Simulation summary

Compound & Symmetry & System & Theory & Formation energy [eV per atom] & experimental value \\
\hline
hexagonal LaNi₂Ge & P6₃/mmc, No. 194 & - & r²SCAN & -0.6 & - \\
monoclinic LiCoAsO₄ & Pc, No. 7 & - & GGA-PBE & -1.3 & - \\
cubic NaTl₂MoF₆ & Fm3̄m, No. 225 & - & r²SCAN & -2.5 & - \\
cubic Li₂PdTl & F4̄3m, No. 216 & - & GGA-PBE & -0.4 & - \\
monoclinic TiICl₂ & C2/m, No. 12 & - & r2SCAN+rVV10 & -1.6 & - \\
orthorhombic TlCuSe & Cmcm, No. 63 & - & r²SCAN & -0.2 & TlCuSe (P4/nmm): formation enthalpy = -81.37 kJ/mol (298 K, EMF of cells with a Cu+ solid electrolyte) \\
tetragonal TiMnSb₄ & I422, No. 97 & - & r²SCAN & -0.2 & - \\
tetragonal Mg₂VNi₃Sb₃ & I4̄m2, No. 119 & - & GGA-PBE & -0.3 & - \\
Cu3Fe2AlO6 & C2/m & - & r²SCAN & -1.6 & - \\
orthorhombic Y₆OsCdZn & Immm, No. 71 & - & r²SCAN & -0.3 & - \\
hexagonal Th₇Co₃ & P6₃mc, No. 186 & - & r²SCAN & -0.1 & - \\
rutile SnO2 & P42/mnm & - & r²SCAN & -1.9 & formation enthalpy = -2.006 eV/atom (tetragonal, 298 K) \\
orthorhombic Li₃PO₄ & Pnma, No. 62 & - & r²SCAN & -2.6 & Li3PO4 (Pmn21): formation enthalpy = -2096 kJ/mol, or -2.715 eV/atom (powder, 298.15 K, evaluated thermochemical data) \\
orthorhombic Sc₇Os₂Te₂ & Imm2, No. 44 & spin polarization neglected & r²SCAN & -0.7 & - \\
trigonal Tl₂Se & P3̄m1, No. 164 & - & rev-vdW-DF2 & -0.3 & Tl2Se (tetragonal, P4/n): formation enthalpy = -93.3 kJ/mol (298 K) \\
tetragonal CmRu₂Si₂ & I4/mmm, No. 139 & - & r²SCAN & -0.9 & - \\
triclinic LaYCoMnO₆ & P1̄, No. 2 & - & r²SCAN & -2.8 & - \\
trigonal CoMn₂F₆ & P3̄1m, No. 162 & - & r²SCAN & -2.6 & - \\
rhombohedral Al₃O₃N & R3̄m, No. 166 & - & GGA-PBE & -2.5 & - \\
triclinic LiLu₅Ti₂O₁₂ & P1̄, No. 2 & - & r2SCANh & -3.6 & - \\
MnO2 & I-4 & - & r2SCAN+U & -1.4 & MnO2 (P42/mnm): formation enthalpy = -520 kJ/mol (298 K, Kubaschewski thermochemical tables) \\
Ba2Ir2CdIn3 & Cm & - & r²SCAN & -0.4 & - \\
tetragonal K₂TeI₆ & I4/m, No. 87 & - & r²SCAN & -0.9 & - \\
orthorhombic KMnO₂ & Pmn2₁, No. 31 & - & PBE0 & -1.8 & - \\